Simulation summary

Q: What does PBEsol give for Si3CO8 (C2, no. 5)?
A: The reciprocal of the direction-averaged inverse hole effective mass is 2.240 m₀.

Q: What does LDA give for Sc3InN4 (R-3m, no. 166)?
A: The theoretical Eg (direct) is 1.520 eV.

Q: What does LDA give for HfSnSe4 (P-3m1) (-0.8% biaxial strain in the (0001) plane) (remark: doubtful: the gap is so narrow that the bands may be crossed or inverted)?
A: The theoretical Eg (direct) is 0.783 eV.

Q: What does PBEsol give for K3As (Fm-3m) (+2% biaxial strain in the (110) plane, other dimensions held)?
A: The mean nearest-neighbour distance is 3.497 angstrom, the shortest K–X distance (X in the first shell) is 3.493 angstrom and the longest K bond length in the first coordination shell is 3.557 angstrom.

Q: What does PBE+SOC give for a sheet of SnGe3Se4 (+0.8% equibiaxial in-plane strain) (remark: doubtful)?
A: The conduction-band effective mass is 0.22 m₀.

Task: estimate the PBE result for Sc2AlN3 (P-3m1) (-1.2% uniaxial strain along [0001]).
Answer: a-axis lattice constant 3.112 angstrom, c 7.463 angstrom, ρ 4.217 g/cm^3, mean nearest-neighbour distance 2.169 angstrom, shortest Al–X distance (X in the first shell) 2.117 angstrom and longest Al bond length in the first coordination shell 2.117 angstrom

Task: estimate the PBE+D3 result for SnSSe (Pc) (remark: doubtful: it relaxed to a cell whose proportions differ from the given one's by over 8%).
Answer: relative energy vs. I212121 ordering 1.456 meV atom⁻¹

Task: estimate the SevenNet-l3i5 (machine-learned potential) result for PbCd2S3 (Cc, no. 9) (-1.2% [010] uniaxial strain).
Answer: mean atomic volume 29.0 Å³ per atom

Q: What does PBE give for Al3P2As (P3m1, no. 156) (+0.75% [1-100] uniaxial strain)?
A: The average transverse strain is -0.181 %.

Task: estimate the WC result for wurtzite AlN (P6_3mc, no. 186) (remark: doubtful: it includes the strain energy of another functional's geometry).
Answer: E_f -1.68 eV atom⁻¹
In experiments on it, the formation enthalpy is -76.5 kcal/mol (298 K).

Q: What does HSE03 give for Ba2ZrTiO6 (P4/mmm, no. 123)?
A: The theoretical Eg (direct) is 3.632 eV.

Task: estimate the PBEsol result for ScPb2TaO6 (Amm2, no. 38).
Answer: reciprocal of the direction-averaged inverse hole effective mass 0.570 m₀, isotropic shear modulus μ (Hill approximation) 53.35 GPa, modulus of elasticity (Hill average) 139.5 GPa, Voigt-Reuss-Hill Poisson ratio ν_VRH 0.308 and polycrystalline longitudinal sound velocity 4.629 km s⁻¹

Q: What does PET-MAD-S 1.6 (machine-learned potential) give for hexagonal close-packed Ru ((0001) plane strained biaxially by +2.25%)?
A: The mean atomic volume is 14.0 Å³ per atom.
Experiment gives unstrained Ru (P63/mmc) a volume of 13.57 Å³/atom (diffraction).

Task: estimate the PET-OMat-S+D3(BJ) (machine-learned potential) result for NaNbO3 (Pna2_1, no. 33) ((001) plane strained biaxially by +1.5%).
Answer: E_strain 2.924 meV atom⁻¹ and average in-plane stress (tensile positive) 2.204 GPa

Q: What does HSE06@PBE give for a sheet of GaSbBr6 (+6% equibiaxial in-plane strain)?
A: The EA is 4.47 eV.

Q: What does HSE06 give for PbCdSeTe (R3m, no. 160) (1.5 GPa)?
A: The theoretical band-gap energy is 0.38 eV.

Task: estimate the MACE-MPA-0 (machine-learned potential) result for FeCoNi (Amm2, no. 38) ((001) plane strained biaxially by -1.5%).
Answer: mean atomic volume 11.2 Å³ per atom

Q: What does PBE give for W2Al (P4_2/mnm, no. 136)?
A: The a-axis lattice constant is 9.601 angstrom, the c is 5.014 angstrom, the ρ is 14.18 g/cm^3, the mean nearest-neighbour distance is 2.567 angstrom, the shortest W–X distance (X in the first shell) is 2.492 angstrom and the longest W bond length in the first coordination shell is 3.165 angstrom.

Q: What does r2SCAN give for HfSnO4 (I4_1/a, no. 88)?
A: The a-axis lattice constant is 5.063 angstrom, the c is 10.53 angstrom, the ρ is 8.889 g/cm^3, the mean nearest-neighbour distance is 2.006 angstrom, the shortest Sn–X distance (X in the first shell) is 1.985 angstrom and the longest Sn bond length in the first coordination shell is 1.985 angstrom.

Q: What does PBEsol give for Hf3Ti3CN5 (P2/m)?
A: The mean atomic volume is 10.6 Å³ per atom.

Task: estimate the optB88-vdW result for W2MoSnS8 (P-6m2, no. 187) (remark: doubtful: it includes the strain energy of another functional's geometry).
Answer: E_f -0.74 eV atom⁻¹

Task: estimate the WC result for RbHgF3 (Pm-3m, no. 221).
Answer: theoretical Eg (direct) 2.530 eV

Q: What does WC give for BaPbH6 (R-3m, no. 166) (16 GPa)?
A: The mean atomic volume is 10.1 Å³ per atom.

Task: estimate the PET-OMat-S (machine-learned potential) result for Sc4InN5 (C2/m, no. 12) (-1% [100] uniaxial strain).
Answer: E_strain 1.241 meV atom⁻¹ and uniaxial stress (tension positive) -3.356 GPa

Q: What does PBEsol give for double perovskite LiLa2TaO6 ((001) plane strained biaxially by +1%)?
A: The E_strain is 1.079 meV atom⁻¹ and the average in-plane stress (tensile positive) is 1.567 GPa.

Q: What does PBE give for CdHgSTe (P3m1) (+1.6% biaxial strain in the (0001) plane, other dimensions held)?
A: The E_strain is 4.302 meV atom⁻¹ and the average in-plane stress (tensile positive) is 1.304 GPa.

Task: estimate the PET-MAD-S 1.6 (machine-learned potential) result for ScGa2Al3N6 (Cm, no. 8) (remark: without LO-TO splitting).
Answer: highest Γ-point phonon frequency 805 cm-1

Q: What does r2SCAN give for LiPdGa2 (Fm-3m) (at 10 GPa)?
A: The a-axis lattice constant is 5.942 angstrom, the ρ is 8.004 g/cm^3, the mean nearest-neighbour distance is 2.573 angstrom, the shortest Pd–X distance (X in the first shell) is 2.573 angstrom, the longest Pd bond length in the first coordination shell is 2.573 angstrom and the volume change is -7.938 %.
In experiments on LiPdGa2 (Fm-3m) at ambient pressure, a = 6.055 Å (diffraction).

Task: estimate the PBE result for MgZn4S5 (R3m, no. 160) ((0001) plane strained biaxially by +1.5%).
Answer: mean atomic volume 21.2 Å³ per atom

Q: What does PBEsol give for InAlSb2 (Pmn2_1, no. 31) ((100) plane strained biaxially by +1.5%)?
A: The lowest ω_opt(Γ) (< 0 if imaginary) is 28.35 cm-1.

Task: estimate the PBE result for a sheet of MoSe2 (uniaxially strained in-plane by -1.2%, normal to a shortest lattice vector).
Answer: VBM depth below vacuum 5.28 eV

Q: What does HSE06@PBE give for Li16Nb2N8O (R-3, no. 148) ((0001) plane strained biaxially by -1.6%)?
A: The theoretical Eg (direct) is 4.694 eV.